- BaMg₆Cu₂Au₂ (space group Amm2): PET-OMAD-S (machine-learned potential) modulus of rigidity (Hill average) 22.77 GPa, modulus of elasticity (Hill average) 59.70 GPa, Poisson's ratio (Voigt–Reuss–Hill average) 0.311, longitudinal sound speed in the polycrystalline material 3.757 km/s, shear sound speed (polycrystalline) 1.968 km/s, Debye temperature from elastic constants 238.9 K
- BeCdSeTe (space group P4̄m2): DFT-PBEsol modulus of rigidity (Hill average) 24.14 GPa, modulus of elasticity (Hill average) 63.32 GPa, C11 91.65 GPa, C12 27.67 GPa, C13 45.81 GPa
- C₂N₂Te₃ (space group Pnma): rVV10 modulus of rigidity (Hill average) 6.90 GPa, modulus of elasticity (Hill average) 17.78 GPa, Poisson's ratio (Voigt–Reuss–Hill average) 0.289
- Cu₃P₂O₈ (space group P1̄): DFT-r2SCAN (remark: not the ground state) modulus of rigidity (Hill average) 48.50 GPa, modulus of elasticity (Hill average) 120.8 GPa, highest spin magnetic moment among all atomic sites 0.738 μB, Poisson's ratio (Voigt–Reuss–Hill average) 0.245, longitudinal sound speed in the polycrystalline material 5.685 km/s, shear sound speed (polycrystalline) 3.302 km/s [expt.: ordered moment 0.68 μB (for Cu)]
- Ti3VRh4 (space group I4/mmm): DFT-r2SCAN (remark: doubtful) modulus of rigidity (Hill average) 67.92 GPa, modulus of elasticity (Hill average) 183.5 GPa, C11 317.9 GPa, C12 107.9 GPa, C13 177.0 GPa, C33 286.7 GPa
- Sr3Cu2Sn2 (space group Immm): PET-MAD-S 1.6 (machine-learned potential) modulus of rigidity (Hill average) 18.26 GPa, modulus of elasticity (Hill average) 47.28 GPa, Poisson's ratio (Voigt–Reuss–Hill average) 0.295, longitudinal sound speed in the polycrystalline material 3.532 km/s, shear sound speed (polycrystalline) 1.906 km/s, Debye temperature from elastic constants 204.7 K
- ordered InTe₀.₂₅S₀.₇₅ (space group P2₁): PET-MAD-S 1.6 (machine-learned potential) modulus of rigidity (Hill average) 17.27 GPa, modulus of elasticity (Hill average) 42.51 GPa, ω_max(Γ) of the simulation cell 318.9 cm-1, total energy with respect to the Pm-ordered phase 0.332 meV per atom, Poisson's ratio (Voigt–Reuss–Hill average) 0.231, longitudinal sound speed in the polycrystalline material 3.072 km/s
- LiSbO₂ (space group P2₁/m): MACE-MPA-0+D3(BJ) (machine-learned potential) (remark: doubtful: it relaxed to a cell whose proportions differ from the given one's by over 8%) modulus of rigidity (Hill average) 13.96 GPa, modulus of elasticity (Hill average) 37.04 GPa, Poisson's ratio (Voigt–Reuss–Hill average) 0.326, longitudinal sound speed in the polycrystalline material 3.369 km/s, shear sound speed (polycrystalline) 1.711 km/s, Debye temperature from elastic constants 236.9 K